Calculated properties

At the r2SCAN meta-GGA level, Pd$_3$Co$_2$In$_2$ [C2/m, #12] shows a net magnetization of 0.57 μ_B/atom. At the mTASK level, CsScTe2 [P63/mmc] (on the lattice of RbScTe2) shows a m$_e$* of 0.62 m_0. At the HSE06 hybrid DFT level, Ni5Sn2 [P4/mmm] shows a density of states within about 0.2 eV of the Fermi energy of 0.235 states/eV per atom, a Voigt–Reuss–Hill shear modulus of 55.72 GPa, an E$_{VRH}$ of 149.3 GPa, an elastic stiffness coefficient c$_{11}$ of 191.4 GPa, an elastic stiffness coefficient c$_{12}$ of 126.9 GPa and an elastic stiffness coefficient c$_{13}$ of 139.9 GPa. At the DFT (PBEsol) level, InScZnO$_4$ [R3m, #160] (biaxially strained by -1% in the (0001) plane) shows a directionally averaged hole effective mass (harmonic mean) of 1.700 m_0, an energy relative to the unstrained structure of 2.991 meV atom⁻¹ and a mean biaxial stress (tension positive) of -3.399 GPa. According to DFT (PBEsol), Ca$_3$In [Cmcm, #63] has a volume of 34.5 Å³/atom. At the PET-OMat-S (machine-learned potential) level, Hf$_2$NbSb [P4/mmm, #123] shows a formation energy of -0.32 eV atom⁻¹. At the HSE06 hybrid DFT level, RhSnTe [P21/c] shows a calculated band gap of 0.55 eV. At the MACE-MPA-0 (machine-learned potential) level, K$_2$PdSe$_2$ [Cmc2$_1$, #36] (remark: without LO-TO splitting) shows a maximum zone-center phonon frequency (no LO-TO splitting) of 220 cm^-1. At the r2SCAN meta-GGA level, Nb$_2$WMoO$_8$ [Cmmm, #65] shows a density of 7.094 g cm⁻³, a ⟨d$_{NN}$⟩ of 1.996 Å, an a-axis length of 6.914 Å, a lattice parameter b of 6.939 Å, a unit-cell parameter c of 5.792 Å and a Mo-site bond length averaged over the 6 nearest neighbours of 2.088 Å. At the r2SCAN meta-GGA level, ScTa$_3$B$_4$ [Pmm2, #25] shows a volume of 11.7 Å³/atom. At the MACE-MPA-0 (machine-learned potential) level, CoAu$_2$Pd [P4/mmm, #123] shows a lowest optical phonon frequency at Γ (imaginary shown as negative) of 70.12 cm^-1. At the optB86b-vdW+U level, C$_4$H$_{12}$CuN$_2$O$_4$ [P2$_1$/c, #14] shows a net magnetization of 0.04 μ_B/atom. According to HSE06 hybrid DFT, TlCdCrBr$_6$ [P312, #149] has a max. atomic spin moment m$_s$ of 3.030 μB. According to HSE06 hybrid DFT, Pt7Ni5 [Pmm2] has a calculated band gap of 0.00 eV. According to PBEsol+DMFT, Ti$_3$Te$_4$ [R$\bar{3}$, #148] (biaxially strained by -2% in the (0001) plane) has a calculated band gap of 0.00 eV. At the DFT (PBEsol) level, Ti$_3$Ge [Pm$\bar{3}$n, #223] shows a volume of 15.5 Å³/atom. According to rSCAN, CsCl-type VRu has a volume of 13.3 Å³/atom. Experiment gives it a volume of 13.37 Å³/atom (diffraction). At the DFT (PBEsol) level, MgHgO$_2$ [Pmmn, #59] shows a volume of 12.2 Å³/atom. At the r2SCAN meta-GGA level, NbWAl2Rh2 [Imm2] shows a density of 10.06 g cm⁻³, a ⟨d$_{NN}$⟩ of 2.600 Å, an a-axis length of 5.023 Å, a lattice parameter b of 5.155 Å, a unit-cell parameter c of 6.843 Å and an Al-site bond length averaged over the 6 nearest neighbours of 2.492 Å. At the TM level, SrRh$_2$SiGe [I4mm, #107] shows a volume of 18.0 Å³/atom. At the HSE12s level, CaAg6Ge2 [P4/mmm] (+2% biaxial strain in the (001) plane, other dimensions held) shows a density of states within about 0.2 eV of the Fermi energy of 0.242 states/eV per atom, an energy relative to the unstrained structure of 7.016 meV atom⁻¹ and a mean biaxial stress (tension positive) of 2.648 GPa. According to PET-OMAD-S (machine-learned potential), Sn$_5$SSe$_3$Te [I4mm, #107] (uniaxial [001] strain of +2%) has an energy relative to the unstrained structure of 2.389 meV atom⁻¹ and a uniaxial stress (+ tensile, − compressive) of 1.324 GPa. At the HSE06 hybrid DFT level, TiPo [P6$_3$/mmc, #194] shows a density of states within about 0.2 eV of the Fermi energy of 0.443 states/eV per atom and an average Fermi velocity of 2.630 10⁵ m/s. According to DFT (PBEsol), CuHg$_2$GaSe$_3$S [P1, #1] has a volume of 24.2 Å³/atom. At the WC level, GaAl$_2$P$_3$ [P3m1, #156] (uniaxial [0001] strain of -0.8%) shows a calculated band gap of 1.40 eV. At the r2SCAN+rVV10 level, CS2 [Pnma] shows a directionally averaged hole effective mass (harmonic mean) of 1.531 m_0. According to TM, LaInS$_2$ [R$\bar{3}$m, #166] has a m$_e$* of 1.13 m_0. According to optB88-vdW, Mg$_4$CdHgS$_6$ [P2/m, #10] has a formation energy of -1.33 eV atom⁻¹. According to DFT (PBEsol), HfSiC2 [P-4m2] has a lowest optical phonon frequency at Γ (imaginary shown as negative) of 211.1 cm^-1. At the rVV10 level, C2Cl4N3As [Cmcm] (remark: without LO-TO splitting) shows a maximum zone-center phonon frequency (no LO-TO splitting) of 1447 cm^-1. At the CHGNet 0.3.0 (machine-learned potential) level, Mo$_4$MnGaSe$_8$ [F$\bar{4}$3m, #216] (biaxially strained by -3% in the (111) plane) shows a volume of 20.2 Å³/atom. According to DD-RSH-CAM, C20H10N2 [P-1] (at 4.5 GPa) has a calculated smallest direct gap of 1.569 eV.